- theophrastite (nickel hydroxide), (10-10) face, terminated by OH over Ni, from the bulk band edges: r²SCAN+U+rVV10 IP 4.21 eV
- zinc-blende GeSi (F-43m), (100) surface, ending in Ge over Si, from the bulk band edges: DFT (r2SCAN) IP 4.87 eV
- wurtzite cadmium sulfide (No. 186), (11-20) face, terminated by CdS over CdS, from the bulk band edges: hybrid DFT (HSE06) IP 6.65 eV; vs experiment: CdS (P63mc): ionisation energy 7.26 eV (photoemission)
- Bi2PdO4 (P4/ncc), (110) surface, ending in half a plane of Bi over 2 O, from the bulk band edges: hybrid DFT (HSE06) IP 3.68 eV
- murdochite-type MnNi6O8, (100) face, terminated by O over Ni4O2, from the bulk band edges: hybrid DFT (HSE06) IP 6.33 eV
- GeO8P2Sr (No. 12), (100) face, terminated by O over O and P, from the bulk band edges: DFT (r2SCAN) IP 9.54 eV
- ZnPtF6 (R-3), (0001) surface, ending in half a plane of Zn over 3 F, from the bulk band edges: hybrid DFT (HSE06) IP 10.92 eV
- Sn2Nb2O7 (C2/m), (11-1) surface, ending in 2 O over SnNb, from the bulk band edges: hybrid DFT (HSE06) IP 7.24 eV
- Ca2O16Ti7 (No. 148), (2-1-13) face, terminated by 5 O over 3 O, from the bulk band edges: hybrid DFT (HSE06) IP 7.81 eV
- ordered SrZr0.5Ti0.5O3 (No. 87), (100) face, terminated by O over O and Sr2ZrTiO2, from the bulk band edges: DFT (r2SCAN) IP 6.33 eV
- CuFe2InSe4 (No. 121), (112) face, terminated by 3 Se over Se, from the bulk band edges: DFT (r2SCAN) IP 5.40 eV
- palmierite-type strontium phosphate, (0001) face, terminated by Sr over 3 O, from the bulk band edges: hybrid DFT (HSE06) IP 5.38 eV
- CaLa2MoO6 (No. 14), (010) face, terminated by O over O and LaO, from the bulk band edges: hybrid DFT (HSE06) IP 4.12 eV
- Al(OH)2Br·2H2O (C2/c), (100) surface, ending in half a plane of H over half a plane of H and O, from the bulk band edges: hybrid DFT (HSE06) IP 7.05 eV
- tetragonal strontium molybdate, (101) face, terminated by O over O, Mo and O, from the bulk band edges: hybrid DFT (HSE06) IP 9.97 eV
- double perovskite MoO6Sr2Zn (No. 87), (100) face, terminated by O over O, from the bulk band edges: hybrid DFT (HSE06) IP 7.24 eV
- AgGaSeTe (No. 9), (11-1) face, terminated by Te over Ga, from the bulk band edges: hybrid DFT (HSE06) IP 5.56 eV
- rock-salt SrSe (Fm-3m), (210) surface, ending in half a plane of SrSe over SrSe, from the bulk band edges: r²SCAN+rVV10 IP 4.84 eV
- S3SnTi (No. 62), (101) face, terminated by Sn over S and S, from the bulk band edges: r²SCAN+rVV10 IP 4.86 eV
- Ag2O8PdS2 (No. 2), (001) face, terminated by O over AgO, from the bulk band edges: hybrid DFT (HSE06) IP 7.42 eV
- AsGeP (No. 4), (001) face, terminated by As over P, from the bulk band edges: hybrid DFT (HSE06) IP 5.62 eV
- Cl4Na2Ti (No. 55), (010) face, terminated by Cl over Ti, from the bulk band edges: hybrid DFT (HSE06) IP 4.81 eV
- silver plumbite (No. 15), (11-1) face, terminated by half a layer of Ag over PbO, from the bulk band edges: DFT (r2SCAN) IP 4.79 eV
- Ba2Bi2Zn (No. 72), (110) face, terminated by Ba over Bi, from the bulk band edges: hybrid DFT (HSE06) IP 2.61 eV